[r2SCAN] OsReCl6 (P-31m): volume = 25.2 Å3/atom
[r2SCAN] cubic perovskite rubidium calcium hydride: volume = 18.4 Å3/atom; vs experiment: volume 18.80 Å³/atom (diffraction)
[r2SCAN+rVV10] Rb2SrBr2Cl2 (I2_12_12_1), without spin polarization: volume = 31.3 Å3/atom
[r2SCAN+rVV10] cesium lead iodide (R-3): volume = 49.9 Å3/atom; vs experiment: CsPbI3 (Pnma): volume 44.39 Å³/atom (293 K, diffraction)
[r2SCAN+rVV10] K2Os2O3F9 (R3): volume = 14.0 Å3/atom
[r2SCAN] ZrReB (P-62m): volume = 13.8 Å3/atom
[r2SCAN] LuY2H4 (Immm): volume = 14.7 Å3/atom
[r2SCAN+U] gadolinium titanium niobate (P2_1/c): volume = 12.0 Å3/atom